Crystal	Space group	Method	Result	expt.
monoclinic Mg1 S4 Zn3	C2	HSE06 hybrid DFT	theoretical least direct gap 2.96 eV	Zn0.75Mg0.25S (alloy, P63mc): band gap 3.95 eV (film, 300 K, optical transmission)
orthorhombic O3 Ti2(010) surface	Fddd	r2SCAN meta-GGA	surface energy 1.0 J/m2	-
trigonal O6 Pb2 Ti1	P321	r2SCAN+rVV10	density 8.28 g/cm³; energy above competing phases 21 meV/atom; cohesive energy 4.93 eV/atom	-
monoclinic Ba1 Fe2 O6 Ti1	Cm	r2SCAN+U	density 5.48 g/cm³; energy above competing phases 31 meV/atom	-
Mn2SnGe	P-6m2	r2SCAN meta-GGA	magnetic moment 1.6 μB/atom	-
tetragonal Pt5 Ti3	P4$_2$/mmc	the learned potential PET-MAD, at its own relaxed structure and not DFT's	volume in a learned potential, at its own relaxed structure 15.30 Å³ per atom; formation energy in a learned potential, at its own relaxed structures -0.946 eV per atom; energy above rivals in a learned potential, at its own relaxed structures 75 meV per atom	Pt5 Ti3 (Ibam): volume 15.21 Å³/atom (diffraction)
triclinic Nb2 O5 Zr1	P-1	r2SCAN meta-GGA	density 5.43 g/cm³; energy above competing phases 39 meV/atom; cohesive energy 7.08 eV/atom	-
monoclinic N2 O7 Ti1	P2$_1$/m	r2SCAN+U+rVV10	volume 12 Å³/atom	-